Simulation summary

scheelite-type NaO$_{4}$I, (001) face, film 11.4 angstroms in thickness; r2SCAN meta-GGA; average nearest-neighbor distance: 1.891 Å; film thickness measured between the outermost atomic centers: 10.89 Å; minimum nearest-neighbour distance: 1.769 Å
Na$_{2}$PS$_{3}$ (C2/m); DFT (PBEsol); unit-cell parameter a: 6.719 Å; lattice constant b: 11.11 Å; unit cell dimension c: 7.506 Å; vs lab value: a = 6.725, b = 11.222, c = 7.542 Å (single crystal, single-crystal X-ray diffraction, on the paper's own axes)
V$_{3}$BiSb (R$\bar{3}$m); SCAN (remark: doubtful: it includes the strain energy of another functional's geometry); alloy formation enthalpy from the R$\bar{3}$m parent compounds V$_{3}$Sb$_{2}$ and V$_{3}$Bi$_{2}$: 23.54 meV atom⁻¹
TaMoN2 (P-3m1); PET-OMAD-S (machine-learned potential); enthalpy of formation: -0.86 eV per atom
α-Sn, P on a lattice site, site fraction 1/32; DFT-LDA (remark: doubtful); substitution energy: 0.65 eV
In2SeS (Cm), sheet, 1 layer; PBE+D3(BJ); cleavage energy E$_{cl}$: 0.30 J/m^2
Sn$_{3}$S$_{2}$Se$_{4}$, ultrathin sheet; revTPSS; electron affinity: 5.17 eV
HgS (P63mc), (10-10) surface, 7.2 Å film; DFT-LDA; electron affinity: 4.91 eV
PbGe (F$\bar{4}$3m), P-on-Ge substitution, site fraction 1/16; DFT (PBE); unit-cell parameter a: 6.448 Å; mean dopant–neighbour distance over the 4 closest atoms: 2.765 Å; relative variation of the volume per atom: -0.046 %
orthorhombic tridymite (SiO$_{2}$) (C222$_{1}$); HSE06@PBE; calculated energy band gap: 7.43 eV; vs lab value: SiO2 (amorphous, fused silica): band gap = 9.0 eV (298 K)
delafossite AgRhO$_{2}$; SCAN; calculated direct band gap: 1.228 eV
GeSi$_{4}$C (Imm2); DFT (PBEsol); density of states N(E) averaged over approximately E$_{F}$ ± 0.4 eV: 0.077 states/eV per atom
TaNbC$_{2}$ (R$\bar{3}$m), Hf-on-Nb substitution, site fraction 1/7; PET-OMat-S (machine-learned potential); substitution energy: -1.15 eV
GeSiO4 (Cmmm), (010) surface, 9.2 Å film; PBE+D3 (remark: doubtful: it includes the strain energy of another functional's geometry); surface formation energy: 1.35 J/m^2
GeSi$_{5}$ (C2/m); DFT (PBE); bulk modulus K: 84 GPa
Pt$_{2}$SSe$_{2}$Te (P3m1), P-on-S substitution, site fraction 1/4; PBE+D3(BJ); substitution energy: 0.13 eV
γ-MgH$_{2}$ (Pbcn), neutral H-site vacancy, 24-atom supercell, H-rich conditions; MACE-MPA-0+D3(BJ) (machine-learned potential); energy of formation: 1.22 eV
HfZrSe2Te2 (P-3m1), In substituting for Hf, 1 in 4; r2SCAN+D3(BJ); unit-cell parameter a: 3.880 Å; unit cell dimension c: 13.06 Å; mean dopant–neighbour distance over the 6 closest atoms: 2.941 Å; relative variation of the volume per atom: 1.613 %
CdSe, (110) film, about 9 Å thick, with S for the outermost Se; r2SCAN meta-GGA; electron affinity: 4.35 eV
HfZrNb$_{2}$O$_{8}$ (P422); DFT-LDA (remark: doubtful: it includes the strain energy of another functional's geometry); enthalpy of formation: -3.29 eV per atom
Ni$_{2}$GeSi (P2$_{1}$), (100) face, film 4.6 angstroms in thickness; DFT (PBEsol); average nearest-neighbor distance: 2.331 Å; film thickness measured between the outermost atomic centers: 3.201 Å; minimum nearest-neighbour distance: 2.272 Å
InAlO$_{3}$ (R$\bar{3}$c); DFT (PBE); enthalpy of formation: -2.15 eV per atom
InGaS$_{2}$, ultrathin sheet; DFT (PBEsol) (remark: doubtful); ionization energy: 6.55 eV
InAlPSb (R3m), (11$\bar{2}$0) face, film 8.6 angstroms in thickness; PBE+D3(BJ); calculated direct band gap: 1.159 eV
BiSb3Se4Te2 (Pm); PBE+D3(BJ) (remark: doubtful: the gap is so narrow that the bands may be inverted); hole effective mass (harmonic mean over directions): 0.117 m_e
Ga$_{2}$TeSe (R3m), ultrathin sheet, 1 layer thick; DFT (PBE); calculated energy band gap: 1.27 eV; vs lab value: GaTe0.5Se0.5 (alloy, monoclinic, C2/m): band gap = 1.8 eV (nanostructure, photoluminescence)
HfSn$_{2}$GeO$_{8}$ (P$\bar{1}$); SevenNet-l3i5 (machine-learned potential); Hill shear modulus: 93.16 GPa; VRH Young's modulus: 240.2 GPa; highest Gamma-point phonon wavenumber of the calculated cell: 749.0 cm^-1; alloy formation enthalpy from the C2/m parent compounds HfSn$_{3}$O$_{8}$ and HfGe$_{3}$O$_{8}$: 12.94 meV atom⁻¹; ν (Hill average): 0.289; isotropic aggregate V$_{P}$: 6.623 km/s
NiFe (C2/m), (100) face, film 12.4 angstroms in thickness; r2SCAN meta-GGA; density of states N(E) averaged over approximately E$_{F}$ ± 0.2 eV: 0.845 states/eV per atom; spin polarization around the Fermi energy: -63.40 %; max. atomic spin moment m$_{s}$: 3.107 Bohr magnetons
Li$_{3}$Zn$_{2}$SbO$_{6}$ (C2/m), (010) face, film 9.2 angstroms in thickness; DFT (PBE); calculated direct band gap: 2.375 eV
SnGeO$_{4}$ (Pmn2$_{1}$), (100) face, film 6.2 angstroms in thickness; PBEsol+D3(BJ); electron affinity: 6.35 eV
InTe (C2/m), (010) face, film 8.9 angstroms in thickness; DFT (PBEsol); ionization energy: 5.00 eV
fluorite-type CoSi$_{2}$, (110) face, film 7.5 angstroms in thickness; DFT (PBE); density of states N(E) averaged over approximately E$_{F}$ ± 0.2 eV: 0.650 states/eV per atom